DFT-PBE predicts that SnPd₃ (space group P6̄m2) (+2.4% (0001) biaxial strain, out-of-plane dimension fixed) has a theoretical Eg of 0.0 eV.

rVV10 gives ordered WSe₁.₅Te₀.₅ (space group Cm) a theoretical Eg of 0.9 eV.

DFT-HSE06 gives HfSSe (space group C2/m) (external pressure of 6 GPa) (remark: doubtful: the step to a band edge, which was taken from another method's bands, may not hold here) a theoretical Eg of 0.3 eV.

DFT (LDA) predicts that a 2D sheet of HgSbSeS₂ (+0.8% in-plane biaxial strain) has a theoretical Eg of 1.0 eV.

DFT-r2SCAN predicts that In2GaPAs2 (space group P-4m2) (+1% biaxial strain in the (001) plane) has a theoretical Eg of 0.5 eV.

DFT-HSE06 gives Ti₂LaKO₆ (space group Amm2) a theoretical Eg of 3.5 eV.

DFT-PBE predicts that PbSnO₃ (lead metastannate) (space group P4mm) has a theoretical Eg of 0.5 eV. When PbSnO3 (Fd-3m) is measured, the band gap is 2.8 eV (powder, UV-vis diffuse reflectance).

HSE06@PBE predicts that ordered Cd₀.₂₅Zn₀.₇₅Se (space group Cm) (external pressure of 12 GPa) has a theoretical Eg of 2.4 eV. In the lab, Cd0.25Zn0.75Se (alloy, F-43m) shows a band gap of 2.46 eV (film, 15 K, photoluminescence).

rVV10 predicts that PtCu2Al6 (space group P-3m1) has a theoretical Eg of 0.0 eV.

DFT-PBE gives Hf₄Co₄Si₇ (space group I4/mmm) a theoretical Eg of 0.0 eV.

DFT-PBE predicts that ferroelectric orthorhombic hafnia has a theoretical Eg of 4.5 eV. When HfO2 (monoclinic, P21/c) is measured, the band gap is 5.7 eV.

rev-vdW-DF2 gives Ga₂AsBr (space group P6̄m2) a theoretical Eg of 0.2 eV.

HSE06@PBE predicts that a 2D sheet of InBr (indium(I) bromide) has a theoretical Eg of 3.1 eV.

rVV10 predicts that Mo2Pd3 (space group Cmcm) has a theoretical Eg of 0.0 eV.

DFT-PBE gives Hf₃Si₃N₈ (space group R3) a theoretical Eg of 2.8 eV.

DFT-HSE06 gives hexagonal Na3Bi (space group P63/mmc) a theoretical Eg of 0.3 eV. Experiment gives Na3Bi (monolayer (single triple layer), (001) oriented, P63/mmc) a band gap of 0.44 eV (monolayer, film, 5 K, scanning tunnelling spectroscopy).